Computed values

TiBiO3 [R-3]; PBE+D3(BJ); bulk elastic modulus: 32 GPa
WC-type VN [P-6m2]; DFT (PBE); bulk elastic modulus: 332 GPa; vs experimental value: VN (Fm-3m): bulk modulus = 267.7 GPa (film, from elastic constants measured by line-focus acoustic microscopy)
NbMoN2 [Pmm2]; MACE-MPA-0 (machine-learned potential); bulk elastic modulus: 393 GPa
CdI2 [P4_2/nmc], at the lattice parameters of HgI2; r²SCAN+D3(BJ); bulk elastic modulus: 14 GPa; vs experimental value: unstrained CdI2 (CdI2 type, P-3m1): bulk modulus = 18.04 GPa (298 K, isothermal, Hill average of single-crystal elastic constants, Brillouin scattering)
α-Mg3Bi2 [P-3m1]; LAK; bulk elastic modulus: 34 GPa; vs experimental value: bulk modulus = 38.4 GPa (resonant ultrasound spectroscopy)
Pt2NiZn [C2/m]; PET-OMat-S (machine-learned potential); bulk elastic modulus: 190 GPa
ordered ZnS0.5Se0.5 [P-4m2]; DFT (PBE); bulk elastic modulus: 64 GPa
CdHg4SSe4 [Imm2]; Stillinger-Weber (force field); bulk elastic modulus: 54 GPa
Pd3NiGeSi3 [Pm]; PET-OMat-S (machine-learned potential); bulk elastic modulus: 139 GPa
VW4 [Fmmm]; PET-OMAD-S (machine-learned potential); bulk elastic modulus: 270 GPa
SrAlP [P4/nmm]; SevenNet-l3i5 (machine-learned potential); bulk elastic modulus: 44 GPa
Mg5S2Se2Te [R3m]; PET-OMat-S+D3(BJ) (machine-learned potential); bulk elastic modulus: 49 GPa
BaWO3 [Pm-3m]; DFT-LDA; bulk elastic modulus: 228 GPa
Gd3TiC [Pm-3m]; SevenNet-0 (machine-learned potential); bulk elastic modulus: 63 GPa
NiAuCu2Sn4 [P3m1]; SevenNet-l3i5 (machine-learned potential); bulk elastic modulus: 82 GPa
Sc3Y2N5 [C2/m]; MACE-MPA-0 (machine-learned potential); bulk elastic modulus: 190 GPa